{"compound": "half-Heusler HfCoBi", "method": "r2SCAN with spin-orbit coupling", "band gap by r2SCAN with spin-orbit coupling [eV]": 1.12, "topological band gap by r2SCAN [eV]": 0.00}
{"compound": "Ca6As", "space_group": "R-3m", "method": "r²SCAN", "largest atomic moment [μB]": 0.09, "magnetisation [T]": 0.03, "size of the spin polarisation at Fermi level [%]": 10}
{"compound": "Nb3In", "space_group": "Fm-3m", "experiment": "Nb3In (Pm-3n): volume = 18.64 Å³/atom (diffraction)", "method": "r²SCAN", "volume [Å³ per atom]": 19}
{"compound": "kappa-alumina", "method": "r²SCAN", "largest longitudinal piezoelectric stress coefficient [C/m²]": 0.96, "largest longitudinal piezoelectric strain coefficient [pC/N]": 3.3, "largest longitudinal piezoelectric voltage coefficient [mV m/N]": 31.4, "largest piezoelectric shear coefficient [pC/N]": 4.1, "hydrostatic piezoelectric coefficient [pC/N]": 1.1, "largest coupling of a longitudinal thickness vibration [%]": 2.3}
{"compound": "orthorhombic Sr5LaAlSi5", "space_group": "#38", "method": "r²SCAN", "density [g/cm³]": 3.66, "energy above competing phases [meV/atom]": 35, "cohesive energy [eV/atom]": 3.86, "states at Fermi level [per eV per atom]": 0.28}
{"compound": "triclinic K2TlAs5S9", "space_group": "#1", "method": "r2SCAN+rVV10", "calculated least direct gap [eV]": 1.55}
{"compound": "CsCuTeO3", "space_group": "C2/m", "system": "temperature: 300", "method": "Boltzmann equation in PET-MAD, on a structure that the potential relaxed and DFT didn't", "mean lattice thermal conductivity at 300 K by the Boltzmann equation in a learned potential [W/(m K)]": 0.50, "lattice thermal conductivity in its best direction at 300 K by the Boltzmann equation in a learned potential [W/(m K)]": 0.69, "lattice thermal conductivity in its worst direction at 300 K by the Boltzmann equation in a learned potential [W/(m K)]": 0.40, "ratio of the best direction's lattice thermal conductivity to the worst's at 300 K by the Boltzmann equation in a learned potential": 1.71, "mean lattice thermal conductivity with one isotope of each element at 300 K by the Boltzmann equation in a learned potential [W/(m K)]": 0.51, "mean width of the phonons, as a share of their frequency, at 300 K by the Boltzmann equation in a learned potential [%]": 6.7}
{"compound": "orthorhombic NaTaS3", "space_group": "#62", "method": "r²SCAN", "mean electron effective mass [electron masses]": 0.19}
{"compound": "BiBr2F", "space_group": "Cmcm", "method": "HSE06", "calculated band gap [eV]": 2.4}
{"compound": "trigonal LiPd2H", "space_group": "#164", "method": "r²SCAN", "density [g/cm³]": 8.07, "energy above competing phases [meV/atom]": 133, "cohesive energy [eV/atom]": 3.23, "states at Fermi level [per eV per atom]": 0.25}
{"compound": "tetragonal CuAu2NbS4", "space_group": "#111", "method": "r²SCAN", "bulk modulus [GPa]": 40}
{"compound": "orthorhombic TiP2S6", "space_group": "#43", "experiment": "volume = 24.13 Å³/atom (diffraction)", "method": "r²SCAN", "volume [Å³ per atom]": 26}
{"compound": "tetragonal SmMnSbO", "space_group": "#129", "method": "r²SCAN", "volume [Å³ per atom]": 20}
{"compound": "hexagonal CsHg(CO3)F", "space_group": "#174", "system": "wavelength: 1064", "method": "at 1064 nm, r2SCAN carried to HSE06's gap by Miller's rule", "phase-matched effective d at 1064 nm in the best direction [pm/V]": 5.93, "phase-matched d²/n³ at 1064 nm [pm²/V²]": 6.992, "powder's d at 1064 nm [pm/V]": 4.95, "largest d for like polarisations at 1064 nm [pm/V]": 7.18}
{"compound": "rhombohedral GaCrO3", "space_group": "#161", "method": "r2SCAN+U", "holes' least distance to the next band, among the states near their edge [eV]": 0.05, "hole mass in the lightest direction [mₑ]": 1.73, "hole mass in the heaviest direction [mₑ]": 4.81, "holes' distance to the next band at their edge [eV]": 0.27}
{"compound": "hexagonal YCuSi", "space_group": "#187", "method": "r²SCAN", "formation energy [eV per atom]": -0.7}
{"compound": "orthorhombic MgZn3O4", "space_group": "#31", "method": "r2SCAN+rVV10", "density [g/cm³]": 5.04, "cohesive energy [eV/atom]": 4.26}
{"compound": "orthorhombic cesium zinc phosphate (CsZnPO4)", "space_group": "#33", "method": "HSE06", "electronic permittivity": 2.49, "lowest optical vibration at Γ [cm⁻¹]": -17, "highest vibration at Γ, with the longitudinal shift [cm⁻¹]": 1180}
{"compound": "rhombohedral NH3F8", "space_group": "#160", "method": "HSE06", "calculated band gap [eV]": 6.7}
{"compound": "monoclinic HgAlF4", "space_group": "#12", "method": "r2SCAN, on the structure from HSE06, of the electrons alone, at long wavelengths", "refractive index in r2SCAN": 1.551, "birefringence in r2SCAN": 0.254}
{"compound": "tetragonal SrPt3As", "space_group": "#99", "method": "PET-OMAD, harmonic, on a structure that the potential relaxed and DFT didn't", "lowest optical phonon at Γ (negative if imaginary) by a learned potential [cm⁻¹]": 77, "highest phonon at Γ without the LO shift by a learned potential [cm⁻¹]": 279, "lowest phonon among the waves that double the cell (negative if imaginary) by a learned potential [cm⁻¹]": 43, "most imaginary phonon (negative, or 0 if there is none) by a learned potential [cm⁻¹]": 0, "top of the phonon spectrum by a learned potential [cm⁻¹]": 289, "mean phonon frequency by a learned potential [cm⁻¹]": 125}
{"compound": "ThSe2", "space_group": "Amm2", "method": "rev-vdW-DF2", "net magnetic moment [μB per atom]": 0.0}
{"compound": "orthorhombic CaTi3Sb4", "space_group": "#69", "method": "PBEsol", "calculated band gap [eV]": 0.0}
{"compound": "tetragonal CuGaCl4", "space_group": "#112", "method": "r²SCAN", "field gradient Vzz at Cl [10²¹ V/m²]": 16.68, "asymmetry η of the gradient at Cl": 0.62, "quadrupole resonance frequency of ³⁵Cl [MHz]": 17.50, "quadrupole coupling of ³⁵Cl [MHz]": 32.95}